First-principles data

Calculations on orthorhombic CsNbS3 (Amm2) with GGA-PBEsol yield a formation energy of -1.0 eV per atom.
Calculations on orthorhombic UAu2 (Cmcm) with GGA-PBEsol yield a calculated VBM–CBM gap of 0.0 eV.
With LDA, we obtain for trigonal Ac2SiI2 (P-3m1) (+2% (0001) biaxial strain) a direction-averaged hole mass mh (harmonic mean) of 0.445 m_0.
With MACE-MPA-0 (machine-learned potential), we obtain for trigonal CoAu3Sn4 (P-3m1) a bulk modulus B0 of 81 GPa.
Calculations on trigonal CsPdO6Cl (P312) with r²SCAN yield a mass per unit volume of 4.429 g/cc, a mean NN distance of 1.866 Å, an a-axis length of 4.883 Å, a c of 6.731 Å and a ⟨d⟩ from the Cl site to its 6 NNs of 1.688 Å.
Calculations on NaAlSe2 (I4/mcm) with HSE (remark: doubtful: it includes the strain energy of another functional's geometry) yield a formation energy of -1.2 eV per atom.
Calculations on Mg2Ni2Al (Immm) (+6.75% shear strain between [001] and [100]) with HSE yield a near-Fermi-level density of states (DOS, window half-width ≈ 0.2 eV) of 0.316 states/eV per atom.
Calculations on cubic Ag4SbBi (F-43m) with HSE yield a V/N of 21 Å³/atom.
With r²SCAN, we obtain for monoclinic Cs2H2Te (C2/c) a V/N of 36 Å³/atom.
Calculations on trigonal TiNbC (P3m1) (P3m1 chemical order, 25% hetero-pairs) with r2SCAN+rVV10 (remark: doubtful: it includes the strain energy of another functional's geometry) yield a relative energy vs. the P-3m1 ordering with 12% heteroatomic pairs of 9.540 meV per atom.
With r²SCAN, we obtain for hexagonal Cu3Sn (P63/mmc) a V/N of 14 Å³/atom. As measured, Cu3Sn (Cmcm) has a volume of 14.27 Å³/atom (293 K, diffraction).
Calculations on trigonal Hf2NbSe3Te3 (P3m1) with r2SCAN+rVV10 yield an a-axis length of 3.756 Å, a c of 19.65 Å, a mass per unit volume of 7.398 g/cc, a mean NN distance of 2.739 Å, a shortest Se nearest-neighbour distance of 2.635 Å and a longest Se–neighbour distance in the first coordination sphere of 2.669 Å.
With PET-OMat-S (machine-learned potential), we obtain for tetragonal V2MoNi (P4/mmm) (at 1.5 gigapascals) a V/N of 13 Å³/atom.
With HSE, we obtain for rhombohedral Rb2K2ZnBi2 (R-3m) a calculated VBM–CBM gap of 0.9 eV.
Calculations on monoclinic Hf2ZrVMn2Si4 (Cm) (uniaxial [010] strain of +0.8%) with HSE yield a calculated VBM–CBM gap of 0.0 eV.
With r²SCAN, we obtain for tetragonal CaTiPt6 (P4/mmm) a near-Fermi-level density of states (DOS, window half-width ≈ 0.2 eV) of 0.703 states/eV per atom.